First-principles data

According to DFT (r2SCAN), the (110) surface of LiAlSe2 [I-42d] (4.1 Å film) has a calculated smallest direct gap of 3.839 eV. When bulk LiAlSe2 (Pna21) is measured, the band gap is 3.6 eV (powder, optical band gap).
At the hybrid DFT (HSE06) level, the (010) surface plane of SnRbCl$_3$ [#38] (d$_{slab}$ = 15.2 Å) (remark: doubtful: the cells may differ in a second way, such as a distortion that only some of them made, so their differences needn't come from the stated change) shows a calculated smallest direct gap of 2.943 eV.
According to r2SCAN+D3(BJ), the (001) surface plane of GeSiO$_4$ [#113] (d$_{slab}$ = 11.2 Å) has a calculated smallest direct gap of 1.655 eV.
According to sX-LDA, an atomically thin sheet of Mo$_2$S$_3$Te [#26] (2-layer slab) has a calculated smallest direct gap of 0.782 eV.
At the r2SCAN+D4 level, Ga$_2$S$_2$Te [#9] shows a calculated smallest direct gap of 2.198 eV.
At the hybrid DFT (HSE06) level, the (11-20) surface of MgBeZn2Te4 [P3m1] (4.2 Å film) shows a calculated smallest direct gap of 3.825 eV.
According to DFT (PBEsol), the (010) surface plane of Ga$_4$N$_3$As [#8] (d$_{slab}$ = 5.0 Å) has a calculated smallest direct gap of 0.910 eV.
According to r2SCAN+D3(BJ)-ATM, the (100) surface plane of AcLi$_2$BS$_4$ [#121] (d$_{slab}$ = 9.5 Å) has a calculated smallest direct gap of 2.329 eV.
At the DFT (r2SCAN) level, the (001) surface plane of InLuO$_3$ [#62] (d$_{slab}$ = 10.8 Å) shows a calculated smallest direct gap of 2.173 eV.
According to PBEsol+D3, CsLiPbSe2 [C2/m] has a calculated smallest direct gap of 1.575 eV.
At the hybrid DFT (HSE06) level, the (010) surface of BeCdSe2 [Pmc21] (20.9 Å film) shows a calculated smallest direct gap of 2.602 eV.
At the HSE12s level, the (110) surface of AgHS [Ama2] (4.3 Å film) shows a calculated smallest direct gap of 3.764 eV.
According to HISS, the (010) surface plane of Zn$_3$MgSeTe$_3$ [#8] (d$_{slab}$ = 4.3 Å) has a calculated smallest direct gap of 3.893 eV.
According to hybrid DFT (HSE06), CsYbI3 [Pnma] (remark: 4f levels left out) has a calculated smallest direct gap of 4.926 eV.
According to hybrid DFT (HSE06), the (100) surface plane of In$_2$CuAsSe$_2$ [#119] (d$_{slab}$ = 4.2 Å) has a calculated smallest direct gap of 1.432 eV.
According to DFT (LDA), the (100) surface plane of Pb$_5$Se$_2$Te$_3$ [#139] (d$_{slab}$ = 8.9 Å) has a calculated smallest direct gap of 0.634 eV.
At the hybrid DFT (HSE06) level, the (100) surface plane of LiCsCl$_2$ [#129] (d$_{slab}$ = 12.1 Å) shows a calculated smallest direct gap of 6.031 eV.
According to HSE06@PBE, the (110) surface plane of antifluorite Li$_2$S [#225] (d$_{slab}$ = 4.0 Å) has a calculated smallest direct gap of 4.334 eV.
At the HSE06+D3 level, a sheet of BiSb3Se4Te2 [Cm] (1 layer) shows a calculated smallest direct gap of 1.470 eV.
At the hybrid DFT (HSE06) level, Ba2Se3 [P-1] shows a calculated smallest direct gap of 2.215 eV.
At the hybrid DFT (HSE06) level, Ca$_2$SrBaSb$_2$O [#107] shows a calculated smallest direct gap of 1.269 eV.
According to DFT (r2SCAN), the (100) surface of CsNaTe [P4/nmm] (5.2 Å film) has a calculated smallest direct gap of 2.190 eV.
At the hybrid DFT (HSE06) level, a (101) film of LaOBr (about 14 Å thick, with Y for the outermost La) shows a calculated smallest direct gap of 4.506 eV.
According to HSEsol, the (010) surface plane of wurtz-stannite CdLi$_2$GeS$_4$ (d$_{slab}$ = 13.6 Å) has a calculated smallest direct gap of 3.550 eV. Measurements on bulk CdLi2GeS4 (Pmn21) find a band gap of 3.15 eV.
At the rev-vdW-DF2 level, a (001) slab of GaBr$_2$ (thickness of about 10 Å, with substitution of the outermost Br by I) shows a calculated smallest direct gap of 2.632 eV.
According to hybrid DFT (HSE06), the (010) surface plane of Zn$_3$MgO$_4$ [#63] (d$_{slab}$ = 7.8 Å) has a calculated smallest direct gap of 0.878 eV. When Mg0.25Zn0.75O (alloy, wurtzite, P63mc) is measured, the band gap is 3.8 eV (film, 300 K, optical absorption).
According to r2SCAN+D4, the (010) surface plane of La$_2$OS$_2$ [#36] (d$_{slab}$ = 22.9 Å) has a calculated smallest direct gap of 2.453 eV.
At the HSEsol level, the (010) surface plane of NaPSe$_3$ [#12] (d$_{slab}$ = 7.7 Å) shows a calculated smallest direct gap of 2.214 eV.
At the hybrid DFT (HSE06) level, the (11-20) surface plane of ZnCd$_4$SeTe$_4$ [#160] (d$_{slab}$ = 4.5 Å) shows a calculated smallest direct gap of 2.779 eV.
According to TASK, the (010) surface plane of Cs$_2$NH$_5$ [#8] (d$_{slab}$ = 8.8 Å) (remark: doubtful) has a calculated smallest direct gap of 3.203 eV.
At the DFT (LDA) level, In$_3$AsS$_3$ [#8] (remark: doubtful: the gap is so narrow that the bands may be crossed or inverted) shows a calculated smallest direct gap of 0.141 eV.
At the DFT (LDA) level, the (100) surface of CdC4N2H4Cl2 [C2/m] (11.5 Å film) shows a calculated smallest direct gap of 2.400 eV.